{"formula": "RuCo2Ni", "sg": "P4/mmm, #123", "xc": "DFT (LDA)", "net magnetic moment μ [μB/atom]": 0.7}
{"formula": "Al4Se3S", "case": "sheet", "xc": "DFT-r2SCAN", "E_vac − E_CBM [eV]": 3.8}
{"formula": "TiCr3O6", "sg": "R3", "case": "+3% shear strain between [1-100] and [0001]", "xc": "DFT (LDA)", "electronic density of states near the Fermi level (within about 0.2 eV) [states/eV per atom]": 0.414, "spin polarization P close to the Fermi level [%]": -88.10, "largest local spin magnetic moment μ_spin [μB]": 2.946}
{"formula": "fluorite-type germanium dioxide", "xc": "PBE+D3(BJ)", "electronic density of states near the Fermi level (within about 0.2 eV) [states/eV per atom]": 0.022}
{"formula": "cubic perovskite SrNbO3", "sg": "Pm-3m, #221", "case": "uniaxial strain ∥ [110]: -1.5%", "xc": "DFT-r2SCAN", "average volume per atom [Å³/atom]": 13, "expt.": "unstrained SrNbO3 (Pnma): volume = 13.07 Å³/atom (diffraction)"}
{"formula": "TiGe2TaO6", "sg": "Fm-3m, #225", "xc": "MS2", "electronic density of states near the Fermi level (within about 0.2 eV) [states/eV per atom]": 0.427}
{"formula": "ordered Al0.5In0.5", "sg": "P4/mmm, #123", "case": "uniaxial strain ∥ [001]: +1.5%", "xc": "PET-OMat-S (machine-learned potential)", "remark": "doubtful: it relaxed to a cell whose proportions differ from the given one's by over 8%", "lowest zone-centre optic mode frequency (negative when imaginary) [cm-1]": 74.68}
{"formula": "zinc-blende indium phosphide", "xc": "DFT-PBEsol", "G_Hill [GPa]": 32.69, "Hill-averaged Young's modulus [GPa]": 84.45, "single-crystal elastic constant C11 [GPa]": 95.83, "single-crystal elastic constant C12 [GPa]": 53.51, "single-crystal elastic constant C44 [GPa]": 43.75, "expt.": "shear modulus = 34 GPa, Young's modulus = 95 GPa (polycrystal), C11 = 101.1 GPa (298 K), C12 = 56.1 GPa (zincblende, 300 K), C44 = 46 GPa (single crystal, 298 K)"}